Simulation summary

Be2ZnN2 in P-3m1 was studied in PBEsol, where its volume equals 7.7 Å³/atom.
Experimentally, unstrained Sb2S3 (Pnma) has a smallest direct gap of 1.72 eV (single crystal, optical absorption). Within PBE0@PBE, antimony trisulfide in C2/m (biaxially strained by -1.5% in the (001) plane) is found to have a calculated smallest direct gap of 2.227 eV.
VLiTe2 in R-3m was studied in PBEsol, where its density of states within about 0.2 eV of the Fermi level equals 0.972 states/eV per atom, its mean Fermi velocity equals 1.124 10⁵ m/s, its spin polarisation near the Fermi level equals 95.54 % and its largest spin moment on one atom equals 2.050 μB.
Within PBEsol, Ag2GeO2 in C2/c (uniaxial strain ∥ [001]: +3%) is found to have a lattice constant a of 8.095 Å, a lattice constant b of 8.510 Å, a lattice constant c of 5.695 Å, a density of 6.941 g/cm³, a mean distance to the nearest neighbour of 1.993 Å and a shortest distance from O to its first shell of neighbours of 1.918 Å.
AlSc3YN5 in Cm was studied in PBE (remark: doubtful: the gap is so narrow that the bands may be inverted), where its mean electron mass equals 0.27 m_e.
Within PET-OMAD-S (machine-learned potential), In2Ag2Sb in Cm (remark: without LO-TO splitting) is found to have a top optical phonon of 139 cm-1.
PtPdGeSi in Pmn21 (on the lattice of PtNiGeSi) was studied in LAK, where its density of states within about 0.2 eV of the Fermi level equals 0.195 states/eV per atom.
vanadium oxytrifluoride in P2_1/c (+1.5% (010) biaxial strain, out-of-plane dimension fixed) was studied in PBE+D3(BJ), where its mean distance to the nearest neighbour equals 1.715 Å, its shortest distance from V to its first shell of neighbours equals 1.572 Å and its longest distance from V to its first shell of neighbours equals 1.887 Å.
ZnCuAs in F-43m (biaxially strained by +1% in the (001) plane) was studied in PBEsol, where its density of states within about 0.2 eV of the Fermi level equals 0.117 states/eV per atom, its energy relative to the unstrained cell equals 0.378 meV/atom and its mean in-plane stress, positive in tension equals 0.297 GPa.
Within PET-OMAD-S+D3(BJ) (machine-learned potential), an atomically thin sheet of tungsten diselenide (biaxially strained in plane by +1.2%) is found to have an energy relative to the unstrained cell of 3.777 meV/atom and a mean in-plane stress, positive in tension of 1.574 N/m.
ReMo3S6Se2 in P3m1 (biaxially strained by +1.5% in the (0001) plane) was studied in PBE+D3(BJ), where its calculated band gap equals 0.00 eV.
GaInNa2 in F-43m was studied in SevenNet-l3i5 (machine-learned potential), where its bulk modulus equals 21 GPa.
Ga3AlB2N6 in P3m1 was studied in PET-OMAD-S (machine-learned potential) (remark: doubtful: it includes the strain energy of another functional's geometry), where its energy of formation equals -0.16 eV/atom.
Within PBEsol, TiHfSr2O6 in Amm2 (biaxially strained by -2% in the (001) plane) (remark: doubtful) is found to have a hole mass (harmonic mean over directions) of 1.408 m_e.
Within PBEsol+U, KLaTi2O6 in Amm2 (+2% biaxial strain in the (001) plane) is found to have a volume of 12.3 Å³/atom.
Within PBE0@PBE, Zr2HfGeO8 in Amm2 (under 4.5 GPa pressure) is found to have a calculated smallest direct gap of 5.120 eV.
Within r²SCAN+SOC, ZnTiAg2 in Fm-3m is found to have an energy of formation of 0.01 eV/atom.
cubic calcium hafnate (under 1.5 GPa pressure) was studied in PBEsol, where its calculated band gap equals 3.61 eV.
When Al2O3 (α, R-3c) is measured, the band gap is 8.8 eV (300 K). Within HSE06, alumina in Cmc2_1 is found to have a calculated smallest direct gap of 5.995 eV.
Within HSE06@PBE, Hf2SnPtS8 in P2/m is found to have a calculated band gap of 1.51 eV.
Within GFN1-xTB (tight binding), SnSi7C8 in P3m1 is found to have an elastic constant C13 of 81.83 GPa, an elastic constant C33 of 437.5 GPa, an elastic constant C44 of 98.37 GPa, a Poisson's ratio (Hill average) of 0.241, a Vickers hardness (empirical estimate) of 19.01 GPa and a longitudinal speed of sound in a polycrystal of 9.983 km/s.
Within r²SCAN, SnTiPb2O6 in P4/mmm (remark: doubtful) is found to have a mean electron mass of 0.78 m_e.
Experimentally, Ti3Sn (P63/mmc) has a density of 6 g/cm³ and a = 5.9 Å (Ni3Sn type). Within PBE, D019 Ti3Sn in P63/mmc is found to have a density of 6.042 g/cm³, a mean distance to the nearest neighbour of 2.917 Å, a lattice constant a of 5.914 Å, a lattice constant c of 4.759 Å and a mean distance from the Ti site to its 12 nearest neighbours of 2.940 Å.
Within PBEsol, Al5C3As in P63mc is found to have a density of states within about 0.4 eV of the Fermi level of 0.106 states/eV per atom.
PtZrS2Se2 in P3m1 was studied in HSE06@PBE, where its calculated smallest direct gap equals 2.007 eV.
Within PBE+D3(BJ), WNbN2Cl2 in Cm (biaxially strained by +1.2% in the (100) plane) is found to have a volume of 15.5 Å³/atom.
When unstrained Au2P3 (C2/m) is measured, the volume is 18.77 Å³/atom (diffraction). Au2P3 in C2/m (uniaxial strain ∥ [010]: +1.6%) was studied in vdW-DF-cx, where its volume equals 19.0 Å³/atom.
Within MACE-MPA-0 (machine-learned potential), CeOS in F-43m is found to have an energy of formation of -2.23 eV/atom.
Ge9Si in Imm2 was studied in PET-OMat-S (machine-learned potential), where its shear modulus (Hill average) equals 44.35 GPa and its Young's modulus (Hill average) equals 106.0 GPa.
Experimentally, unstrained NaMnO2 (C2/m) has a volume of 10.70 Å³/atom (diffraction). Within PET-OMat-S (machine-learned potential), sodium manganese dioxide in P-1 (biaxially strained by -1.2% in the (001) plane) is found to have a volume of 11.1 Å³/atom.
Hf2CuLaO6 in P4/mmm was studied in revPBE, where its mean electron mass equals 0.44 m_e.
GaScN2 in R-3m (lattice parameters set to ScInN2 values) was studied in LDA, where its lowest optical phonon at the zone centre (negative if imaginary) equals 16.29 cm⁻¹, its mean electronic relative permittivity equals 9.889 and its long-wavelength refractive index (mean over directions) equals 3.145.